rhombohedral aluminium fluoride, sheared by +1.5% between the [11̄00] and [112̄0] axes by DFT (PBEsol) -> lowest ω_opt(Γ) (< 0 if imaginary) 95.37 1/cm, mean electronic dielectric constant ε_∞ 1.980, direction-averaged n(0) 1.407; vs experiment: unstrained AlF3 (R-3c): refractive index = 1.38 (at 589 nm)
GeSi₅N₈ in #166, +2.4% isotropic strain within the (0001) plane by DFT (PBE) -> average volume per atom 9 Å3/atom
wurtzite cadmium oxide in #186 by DFT (PBE) -> lowest ω_opt(Γ) (< 0 if imaginary) 55.51 1/cm
HfTi₃Si₂Ge₂ in #6, under uniaxial strain of -2.4% in the [100] direction by PET-OMAD-S (machine-learned potential) -> ΔE vs. the undeformed cell 7.058 meV/atom, axial stress under uniaxial loading (tensile positive) -6.111 GPa
Si₂GeO₆ in #21, +2% isotropic strain within the (100) plane by PBE+D3(BJ) (remark: doubtful) -> m_h* (harmonic average over directions) 2.708 m₀
PtCu5Al6 in Pmmm by DFT (r2SCAN) -> crystal density 7.061 g/cm³, avg. NN distance r_NN 2.575 Å, mean distance between the platinum site and the 14 closest atoms 2.780 Å
zinc telluride by HSE06+D3(BJ) -> calculated lowest direct bandgap 2.281 eV; vs experiment: band gap = 2.3 eV (bulk)
TiMoCN in #160 by MACE-MPA-0 (machine-learned potential) -> lowest ω_opt(Γ) (< 0 if imaginary) 56.01 1/cm
SiSn in #221 by revTPSS -> DOS within ~0.2 eV of E_F 0.550 states/eV per atom, Fermi-surface average of v_F 13.30 10⁵ m/s
GeSi₇C₈ in #156, under uniaxial strain of +2% in the [0001] direction by DFT (PBEsol) -> m_h* (harmonic average over directions) 0.596 m₀, ΔE vs. the undeformed cell 6.628 meV/atom, axial stress under uniaxial loading (tensile positive) 10.05 GPa
defect chalcopyrite zinc gallium selenide by PET-OMat-S (machine-learned potential) -> average volume per atom 25 Å3/atom
magnesium metasilicate in #155 by DFT (PBE) -> average volume per atom 9 Å3/atom; vs experiment: MgSiO3 (Pbca): volume = 10.39 Å³/atom (diffraction)
GeSi₅ in #156 by PET-OMAD-S (machine-learned potential) -> bulk elastic modulus 84 GPa
B₂AlAs₃ in #156 by hybrid DFT (HSE06) -> calculated VBM–CBM gap 0.5 eV
γ-Si3N4 in Fd-3m by DFT (PBEsol) -> crystal density 4.010 g/cm³, avg. NN distance r_NN 1.807 Å, unit-cell edge length a 7.746 Å, min. NN distance for Si 1.777 Å; vs experiment: density = 4.012 g/cm³ (γ (cubic spinel), polycrystal), a = 7.738 Å (spinel-type high-pressure modification)
CuCrS2 in R3m, +3% biaxial strain in the (0001) plane by DFT (r2SCAN) -> max. atomic spin moment m_s 3.098 μB, ΔE vs. the undeformed cell 14.78 meV/atom, average of the two in-plane principal stresses (tension taken as positive) 4.794 GPa; vs experiment: unstrained CuCrS2 (R3m): ordered moment = 2.37 μB (for Cr, by neutron diffraction)
cadmium metastannate in #12, +2.4% biaxial strain in (100), no Poisson relaxation by DFT (PBEsol) -> conduction-band effective mass 0.20 m₀
NbMoCo₆ in #187 by BLYP -> magnetization M 0.2 μB/atom
zinc-blende CdTe in F-43m by WC -> Poisson's ratio ν_H in the Hill approximation 0.347, aggregate compressional wave velocity V_P 3.229 km s⁻¹, v_t (polycrystal) 1.564 km s⁻¹, θ_D from elastic constants 161.6 K; vs experiment: Poisson's ratio = 0.4, longitudinal speed of sound = 3.35 km/s (zincblende), transverse speed of sound = 1.7 km/s (zincblende, 300 K), Debye temperature = 160 K (cubic)
niobium(V) oxide in #10, under uniaxial strain of -1% in the [010] direction by DFT (r2SCAN) -> distance from oxygen to the furthest atom in its first coordination sphere 2.226 Å, ⟨ε_⊥⟩ 0.211 %
Fe₂Pt₃Ni₃ in #25, +2.4% isotropic strain within the (001) plane by SCAN -> DOS within ~0.2 eV of E_F 0.501 states/eV per atom, spin polarization ratio near the Fermi energy -44.11 %, max. atomic spin moment m_s 3.398 μB
spinel cadmium gallate in #227 by TPSS (remark: doubtful: it includes the strain energy of another functional's geometry) -> formation enthalpy -1.7 eV per atom; vs experiment: formation enthalpy = -1355 kJ/mol (298 K)
In₂Ga₂AlN₅ in #21 by PBE+D3 (remark: doubtful: it includes the strain energy of another functional's geometry) -> energy relative to the Imm2 ordering -0.480 meV/atom
Ru5GeSi4 in R-3m, +3.6% shear strain between [1-100] and [11-20] by DFT (PBEsol) -> DOS within ~0.2 eV of E_F 0.143 states/eV per atom, ΔE vs. the undeformed cell 5.679 meV/atom, shear stress τ 4.061 GPa